Simulation summary

ZrNbCN [R3m] (+3% uniaxial strain along [11-20]) was studied in GGA-PBEsol, where its lattice constant a equals 3.194 Å, its lattice constant c equals 15.53 Å, its density equals 7.495 g/cm³, its mean distance to the nearest neighbour equals 2.227 Å, its shortest distance from Nb to its first shell of neighbours equals 2.201 Å and its longest distance from Nb to its first shell of neighbours equals 2.278 Å. Gd2Cd6Si3 [P-62m] was studied in PBE+U, where its lattice constant a equals 8.168 Å and its lattice constant c equals 4.233 Å. Within GGA-PBEsol, Pu2C3-type Y2C3 is found to have a lattice constant a of 8.147 Å, a density of 5.254 g/cm³, a mean distance to the nearest neighbour of 1.796 Å, a shortest distance from C to its first shell of neighbours of 1.339 Å and a longest distance from C to its first shell of neighbours of 1.339 Å. Experiment gives it a = 8.214 Å (Pu2C3 type, cubic) and a density of 5.09 g/cm³ (Pu2C3 type, X-ray density; prepared at 70 kbar, 1300 C, X-ray diffraction). Within GGA-PBEsol, Mo3Ru3Al5 [Cm] (-2.4% equibiaxial strain in (001)) is found to have a lattice constant a of 8.588 Å, a lattice constant b of 3.772 Å, a lattice constant c of 9.992 Å, a density of 7.735 g/cm³, a mean distance to the nearest neighbour of 2.586 Å and a shortest distance from Ru to its first shell of neighbours of 2.475 Å. CaNi4O8 [R-3m] (-2.4% equibiaxial strain in (0001)) was studied in GGA-PBE, where its lattice constant a equals 5.602 Å, its lattice constant c equals 17.00 Å, its density equals 4.343 g/cm³, its mean distance to the nearest neighbour equals 1.932 Å, its shortest distance from Ni to its first shell of neighbours equals 1.885 Å and its longest distance from Ni to its first shell of neighbours equals 1.968 Å. Within GGA-PBEsol, ordered ZnSe0.25S0.75 [P-43m] (at a pressure of 5 GPa) is found to have a lattice constant a of 5.324 Å, a density of 4.805 g/cm³, a mean distance to the nearest neighbour of 2.295 Å, a shortest distance from S to its first shell of neighbours of 2.285 Å, a longest distance from S to its first shell of neighbours of 2.285 Å and a change in volume of -5.662 %. Within GGA-PBEsol, BaLiAgGeSe4 [I-4] (+2% strain applied along the [001] axis) is found to have a lattice constant a of 6.965 Å, a lattice constant c of 8.438 Å, a density of 5.198 g/cm³, a mean distance to the nearest neighbour of 2.547 Å, a shortest distance from Se to its first shell of neighbours of 2.366 Å and a longest distance from Se to its first shell of neighbours of 2.661 Å. Within r2SCAN meta-GGA, CsKH6SnO6 [R3] (+3% biaxial strain in the (0001) plane) is found to have a lattice constant a of 7.145 Å, a lattice constant c of 11.99 Å, a density of 3.689 g/cm³, a mean distance to the nearest neighbour of 1.302 Å, a shortest distance from O to its first shell of neighbours of 0.979 Å and a longest distance from O to its first shell of neighbours of 0.981 Å. LiGaO2 [Pna21] (-0.5% equibiaxial strain in (010)) was studied in GGA-PBE, where its lattice constant a equals 5.436 Å, its lattice constant b equals 6.464 Å, its lattice constant c equals 5.060 Å, its density equals 4.059 g/cm³, its mean distance to the nearest neighbour equals 1.899 Å and its shortest distance from Li to its first shell of neighbours equals 1.986 Å. As measured, LiGaO2 (beta, orthorhombic, Pna21) has a = 5.406, b = 6.38, c = 5.013 Å (Pna2_1 setting, X-ray powder diffraction, on the paper's own axes). As measured, unstrained LiGaO2 (orthorhombic, point group mm2, Pna21) has a density of 4.187 g/cm³ (single crystal). Within GGA-PBE, YScAlN3 [Imm2] is found to have a lattice constant a of 3.167 Å, a lattice constant b of 4.681 Å, a lattice constant c of 9.523 Å, a density of 4.772 g/cm³ and a mean distance to the nearest neighbour of 2.168 Å. Ba4GaTaO8 [C2/m] (+2.4% uniaxial strain along [100]) was studied in GGA-PBE, where its lattice constant a equals 14.39 Å, its lattice constant b equals 4.071 Å, its lattice constant c equals 8.261 Å, its density equals 6.679 g/cm³, its mean distance to the nearest neighbour equals 2.240 Å and its shortest distance from Ba to its first shell of neighbours equals 2.762 Å. Within r2SCAN meta-GGA, ordered Ge0.625Si0.375 [Cm] is found to have a lattice constant a of 14.65 Å, a lattice constant b of 3.928 Å, a lattice constant c of 6.797 Å, a density of 4.289 g/cm³, a mean distance to the nearest neighbour of 2.392 Å and a β of the conventional cell of 117.6 °.